First-principles data

| Formula | Space group | Theory | Volume per atom [Å³/atom] | measured |
|---|---|---|---|---|
| PbBaSi$_2$O$_6$ | Cmcm, No. 63 | r2SCAN | 15.7 | volume = 15.51 Å³/atom (296 K, diffraction) |
| ZrTlKS$_3$ | P2$_1$/m, No. 11 | r2SCAN+rVV10 | 25.0 | - |
| Al$_{18}$Co$_8$Mn$_9$Ge | C2/m, No. 12 | r2SCAN | 12.8 | - |
| Pr3Ni4Ga2 | C2/m | r2SCAN | 19.2 | - |
| Cd$_8$Ag$_{16}$GeSi$_7$S$_{32}$ | Cm, No. 8 | r2SCANh | 22.3 | - |
| MnSi$_8$As$_7$S$_8$ | P1, No. 1 | r2SCAN+rVV10 | 22.5 | - |
| Sc$_2$Sr$_2$O$_5$ | C2/m, No. 12 | r2SCAN | 14.7 | - |
| Ga$_{15}$Ir$_{24}$La$_8$As | Cmm2, No. 35 | r2SCAN | 17.7 | - |
| Al$_3$Ti$_4$C$_6$ | P6$_3$/mmc, No. 194 | r2SCAN | 10.6 | - |
| Ga$_3$Ca$_3$N$_5$ | P-1, No. 2 | LDA | 13.2 | - |
| Al$_2$MgO$_4$ spinel | Fd-3m, No. 227 | r2SCAN+U+rVV10 | 9.4 | volume = 9.42 Å³/atom (diffraction) |
| Ni$_4$Ca$_3$Si$_4$ | Immm, No. 71 | r2SCAN | 17.1 | - |
| PdCsAs | Immm, No. 71 | r2SCAN | 30.4 | - |
| InCoZr | Pmma, No. 51 | r2SCAN+rVV10 | 17.7 | - |
| BeCN2 | I-4m2 | r2SCAN | 9.5 | - |
| CdZnTe2 | I-42d | r2SCAN+rVV10 | 31.2 | - |
| Nb$_2$LiO$_5$ | Cmmm, No. 65 | HSE06 | 12.6 | - |
| Nb$_{14}$Ba$_{13}$O$_{42}$ | P-1, No. 2 | HSE06 | 13.7 | - |
| InHg$_2$CuS$_4$ | I-4, No. 82 | r2SCAN | 23.5 | - |
| MnRh16Pt7 | Cm | r2SCAN | 14.2 | - |
| NbNi$_2$BO$_6$ | Pnma, No. 62 | HSE06 | 9.7 | volume = 9.73 Å³/atom (diffraction) |
| Mn$_2$CaF$_6$ | P-31m, No. 162 | r2SCAN+rVV10 | 13.7 | - |
| Au$_4$Cu$_5$ | I4/mmm, No. 139 | r2SCAN | 14.3 | - |
| SnGe$_2$O$_6$ | Ibam, No. 72 | r2SCAN | 16.6 | - |
| ScBr | R-3m, No. 166 | r2SCAN+D4 | 26.1 | - |
| Ag$_8$PtB$_7$C$_{32}$N$_{32}$ | P1, No. 1 | r2SCAN | 17.8 | - |
| Ru$_2$ThGe$_2$ | I4/mmm, No. 139 | r2SCAN | 18.2 | - |
| BaPd2As2 | P4/mmm | r2SCAN | 22.3 | - |
| GaSBr$_7$ | Pc, No. 7 | r2SCAN | 34.8 | - |
| Hf4BN2 | R-3m | r2SCAN | 13.7 | - |
| Nb$_2$Te$_2$Se | P2$_1$/m, No. 11 | r2SCAN+rVV10 | 25.7 | - |
| AgPb11Sn4Te16 | I4/mmm | PBEsol | 32.2 | - |